DFT results

In the lab, FeSi (P213) shows a highest zone-centre phonon of 436 cm⁻¹ (cubic B20, Raman scattering). At the CHGNet 0.3.0 (machine-learned potential) level, epsilon-FeSi (P213) (remark: without LO-TO splitting) shows a highest-frequency Γ mode without LO–TO splitting of 216 1/cm.
According to DFT-PBEsol, orthorhombic TaTi3Si4 (Pmmm, orthorhombic) has a mean atomic volume of 14.5 Å3/atom.
According to DFT-PBEsol, orthorhombic MnFe2PdB2 (Cmm2, orthorhombic) ((100) in-plane biaxial strain of +2%) has a cell parameter a of 4.231 Å, a length of lattice vector b of 7.495 Å, a length of lattice vector c of 7.335 Å, a D_calc of 8.415 g/cm³, a nearest-neighbor distance averaged over all atoms of 2.185 Å and a minimum first-shell distance around Fe of 2.114 Å.
According to PET-OMat-S (machine-learned potential), rhombohedral Li4MnCo3O8 (R-3m, rhombohedral) ((0001) in-plane biaxial strain of -1%) has a strain energy of 1.885 meV/atom and an average of the two in-plane principal stresses (tension taken as positive) of -3.642 GPa.
At the PET-OMat-S (machine-learned potential) level, rhombohedral BaZrPCl (R3m, rhombohedral) shows a bulk modulus K of 43 GPa.
As measured, Al0.5Ga0.5Sb (alloy, F-43m) has a Knoop hardness of 335 kgf/mm² (polycrystal). According to DFT (LDA), tetragonal GaAlSb2 (P-4m2, tetragonal) has a C33 of 84.60 GPa, a C44 of 39.72 GPa, a Poisson's ratio (Voigt–Reuss–Hill average) of 0.264, an empirical Vickers hardness estimate of 4.739 GPa, a longitudinal sound speed in the polycrystalline material of 4.431 km s⁻¹ and a polycrystalline transverse sound velocity of 2.508 km s⁻¹.
According to DFT (r2SCAN), triclinic Hf2ZrSnO8 (P1, triclinic) (+2.4% [001] uniaxial strain) has a conduction-band effective mass of 1.36 m0.
According to PET-OMat-S (machine-learned potential), tetragonal In2PSb (P-4m2, tetragonal) (remark: without LO-TO splitting) has a highest-frequency Γ mode without LO–TO splitting of 263 1/cm.
According to r2SCAN+D3(BJ)-ATM, orthorhombic Zr3Ge3N8 (Imm2, orthorhombic) has a static dielectric constant ε0 of 31.4.
According to DFT (LDA), trigonal GeC (P3m1, trigonal) ((0001) in-plane biaxial strain of -3%) has a conduction-band effective mass of 0.66 m0.
At the DFT-PBE level, Hg2SSe (P-4m2) shows a formation enthalpy of -0.33 eV per atom.
At the hybrid DFT (HSE06) level, iron pyrite (FeS2) shows a calculated Eg (direct) of 1.845 eV.
Experiment gives unstrained La4Ni3O10 (Cmce) a volume of 12.16 Å³/atom (diffraction). At the DFT-PBEsol level, tetragonal La4Ni3O10 (I4/mmm, tetragonal) (+0.5% [001] uniaxial strain) shows a mean atomic volume of 11.7 Å3/atom.
According to SevenNet-l3i5 (machine-learned potential), tetragonal Cs2CuF4 (I4/mmm, tetragonal) has a formation enthalpy of -2.29 eV per atom.
At the DFT (LDA) level, tetragonal Pt4AgCuIn2 (P4/mmm, tetragonal) shows a cell parameter a of 4.031 Å, a length of lattice vector c of 7.601 Å, a D_calc of 15.89 g/cm³, a nearest-neighbor distance averaged over all atoms of 2.746 Å, a minimum first-shell distance around Pt of 2.722 Å and a longest Pt bond length in the first coordination shell of 2.850 Å.
According to DFT-PBEsol, monoclinic Cu4In3AlO8 (P2/m, monoclinic) (-1% [001] uniaxial strain) (remark: doubtful) has a reciprocal of the direction-averaged inverse hole effective mass of 3.208 m0.
According to DFT-PBE, monoclinic Si2CGe (Cm, monoclinic) (-3.6% biaxial strain parallel to (010), zero out-of-plane strain) has a density of states within about 0.2 eV of the Fermi energy of 0.112 states/eV per atom and an average of the two in-plane principal stresses (tension taken as positive) of -13.09 GPa.
At the DFT-PBE level, orthorhombic PdNi3GeSi (Pmma, orthorhombic) (external pressure of 4.5 GPa) shows a density of states within about 0.4 eV of the Fermi energy of 0.562 states/eV per atom.
At the SevenNet-l3i5 (machine-learned potential) level, tetragonal WMoC (I-4m2, tetragonal) (+0.8% [110] uniaxial strain) shows a mean atomic volume of 12.7 Å3/atom.
According to MACE-MPA-0 (machine-learned potential), fluorite-type PtGa2 (Fm-3m) has a bulk modulus K of 90 GPa.
At the PET-OMat-S (machine-learned potential) level, orthorhombic CsRbFe4As4 (Cmmm, orthorhombic) ((100) in-plane biaxial strain of -2.4%) shows a mean atomic volume of 21.0 Å3/atom.
According to DFT (LDA), orthorhombic Mo2AlNi (Pmm2, orthorhombic) (external pressure of 8 GPa) has a density of states at the Fermi energy of 1.061 states/eV per atom and an average electron speed at the Fermi level of 2.438 10⁵ m/s.
According to DFT-PBE, rhombohedral Sn3Si5 (R3m, rhombohedral) ((0001) in-plane biaxial strain of +1%) has a mean atomic volume of 26.4 Å3/atom.
According to PET-OMAD-S (machine-learned potential), monoclinic PbBi (C2/m, monoclinic) ((001) in-plane biaxial strain of +0.8%) (remark: doubtful: it relaxed to a cell whose proportions differ from the given one's by over 8%) has a mean atomic volume of 33.2 Å3/atom.
According to PBE+D3(BJ), trigonal WMoS2Se2 (P3m1, trigonal) ((0001) in-plane biaxial strain of -1%) has a strain energy of 3.046 meV/atom and an average of the two in-plane principal stresses (tension taken as positive) of -2.678 GPa.
Experiment gives unstrained AlCu (η, C2/m) a density of 5.31 g/cm³. At the DFT (LDA) level, eta2-AlCu ((001) in-plane biaxial strain of -1.2%) shows a cell parameter a of 11.70 Å, a length of lattice vector b of 3.975 Å, a length of lattice vector c of 6.805 Å, a D_calc of 5.750 g/cm³, a nearest-neighbor distance averaged over all atoms of 2.410 Å and a minimum first-shell distance around Al of 2.345 Å.
At the DFT-PBEsol level, monoclinic In2GaB3N6 (Cm, monoclinic) shows a D_calc of 6.053 g/cm³, a nearest-neighbor distance averaged over all atoms of 1.722 Å, a cell parameter a of 11.10 Å, a length of lattice vector b of 2.923 Å, a length of lattice vector c of 7.274 Å and an angle between the a and c axes of the conventional cell of 104.9 deg.
According to DFT (r2SCAN), monoclinic CGe4Si7 (Cm, monoclinic) has a formation enthalpy of 0.19 eV per atom.
Measurements on unstrained AgAl (R-3m) find a volume of 17.18 Å³/atom (diffraction). According to SevenNet-0 (machine-learned potential), hexagonal AgAl (P-6m2, hexagonal) ((0001) in-plane biaxial strain of +2%) has a mean atomic volume of 17.3 Å3/atom.
According to AM05, rhombohedral Li2TaNbO6 (R3, rhombohedral) (remark: doubtful: it includes the strain energy of another functional's geometry) has a formation enthalpy of -2.60 eV per atom.
According to DFT-PBE, WPt2 (Immm) (remark: without LO-TO splitting) has a highest-frequency Γ mode without LO–TO splitting of 181 1/cm.
At the DFT-PBE level, orthorhombic RuCoPtSi6 (Fmm2, orthorhombic) shows a mean atomic volume of 14.7 Å3/atom.